First-principles data

| Crystal | Symmetry | System | measured | Functional | Remark | Result |
|---|---|---|---|---|---|---|
| Hf3WC4 | Cmmm | - | - | DFT (r2SCAN) | - | bulk modulus 280 GPa |
| Y4ThN5 | R-3m | - | - | DFT (r2SCAN) | - | shear modulus μ 113 GPa; Young's modulus 277 GPa |
| Pr2TcO5 | I4/m | - | - | DFT (r2SCAN) | - | mean atomic volume 14.6 Å3/atom |
| Er2RhB6 | Pbam | - | - | DFT (r2SCAN) | 4f moments left out | total magnetic moment per atom 0.00 Bohr magnetons per atom |
| Ni2PtCu2Al5 | R-3m | - | - | DFT (r2SCAN) | - | formation enthalpy -0.59 eV atom⁻¹ |
| Zn2Be3Si5N10 | Pc | - | - | DFT (r2SCAN) | - | formation enthalpy -1.19 eV atom⁻¹ |
| PtP4F12 | I-43m | - | - | HSE06+D3 | - | formation enthalpy -2.40 eV atom⁻¹ |
| Li7Ag2As3 | P63/m | - | - | hybrid DFT (HSE06) | - | calculated E_g (direct) 0.28 eV; calculated E_g (with SOC) 0.21 eV |
| ordered Mg0.125Zn0.875O | P3m1 | - | - | the study of doping limits (r2SCAN, against HSE06's band edges) | - | p-type doping limit above the VBM 0.18 eV; n-type doping limit (E_CBM − E_F) -1.59 eV |
| Sc2GaTe(100) surface | P21/m | - | - | DFT (r2SCAN) | - | vacuum work function 3.22 eV |
| MnB2 | P6/mmm | - | ordered moment = 2.6 μB (for Mn, 77 K), saturation moment per atom = 0.0633 μB (AlB2 type) | DFT-PBEsol | - | largest local moment 2.06 μB; μ_0M_s 0.00 T; absolute spin polarisation at the Fermi level 0.00 %; energy change from FM to the most stable non-FM ordering -50 meV per magnetic atom |
| Li5MgNbN4 | Pmmn | C_N defect | - | the study of a defect (r2SCAN, against HSE06's band edges) | - | E_f(defect) at E_F = (E_V + E_C)/2 for the most favorable chemical potentials 1.75 eV |
| Hf5MoN6 | C2/m | - | - | DFT (r2SCAN) | - | bulk modulus 284 GPa |
| Ga2Al4O9 | C2/c | - | - | hybrid DFT (HSE06) | - | mean atomic volume 8.8 Å3/atom |
| Rb3LiMgCl6 | R-3c | - | - | TDDFT on the F centre (PBE0, in an embedded cluster) | - | mean F-center absorption energy (TDDFT) 2.94 eV; photon energy hν of the lowest F-centre band component (TDDFT) 2.81 eV; splitting of the F-center band components at the TD-DFT level 0.22 eV |
| BaNbCN | P4/nmm | - | - | DFT-PBEsol | - | bulk modulus 116 GPa |
| Hf8HgZn2C6Bi | Pmm2 | - | - | DFT (r2SCAN) | - | total magnetic moment per atom 0.00 Bohr magnetons per atom |
| double perovskite Ca3WO6 | - | - | band gap = 3.6 eV (powder, diffuse reflectance) | G0W0@r2SCAN | - | calculated E_g (G0W0) 5.31 eV |
| V3W11Mo2SnAs | I4mm | - | - | DFT (r2SCAN) | - | calculated band-gap energy 0.00 eV |
| Sr15AcCr15AtO64 | P1 | - | - | DFT-PBEsol | - | calculated band-gap energy 1.16 eV |
| Zr3Ge2AsSeS2 | P-4m2 | - | - | DFT (r2SCAN) | - | mean atomic volume 18.5 Å3/atom |
| CsLi3Ba3Pt3 | Cmcm | - | - | r2SCAN+rVV10 | - | D_calc 5.73 g/cm^3; energy above the lowest-energy combination of other phases 16 meV per atom; cohesive energy E_c 3.59 eV atom⁻¹; DOS at E_F 0.56 per eV per atom |
| TiFe4Si3 | Im-3m | - | - | DFT (r2SCAN) | - | D_calc 6.90 g/cm^3; energy above the lowest-energy combination of other phases 7 meV per atom; cohesive energy E_c 5.08 eV atom⁻¹ |
| TcAs23Te24Se24 | P1 | - | - | r2SCAN+rVV10 | - | total magnetic moment per atom 0.00 Bohr magnetons per atom |
| MgNiIn4Al4F30 | P-1 | - | - | hybrid DFT (HSE06) | - | calculated band-gap energy 3.97 eV |
| Gd2IrTe | Pnma | - | - | r2SCAN+rVV10 | - | total magnetic moment per atom 0.00 Bohr magnetons per atom |
| Ni2Cu2Zn3Sn | P63/mmc | - | - | hybrid DFT (HSE06) | - | D_calc 8.50 g/cm^3; energy above the lowest-energy combination of other phases 48 meV per atom |
| Hf3NbC4 | R-3m | - | - | DFT (r2SCAN) | - | D_calc 11.56 g/cm^3; energy above the lowest-energy combination of other phases 5 meV per atom; cohesive energy E_c 7.98 eV atom⁻¹; DOS at E_F 0.23 per eV per atom |
| Ta2AlB6 | P6/mmm | - | - | DFT (r2SCAN) | - | total magnetic moment per atom 0.00 Bohr magnetons per atom |
| Ba3V4O13 | C2/c | - | - | DFT (r2SCAN) | - | formation enthalpy -2.96 eV atom⁻¹ |
| Mn2Ti7N9 | Fm-3m | neutral V_N defect | - | DFT (r2SCAN) | - | vacancy-induced change in total magnetic moment 0.65 μB |
| AgBeAlTe3 | Cc | carriers: holes | - | HSE06 with spin-orbit coupling where it matters, at 300 K | - | hole density-of-states effective mass (HSE06) 0.52 m₀ |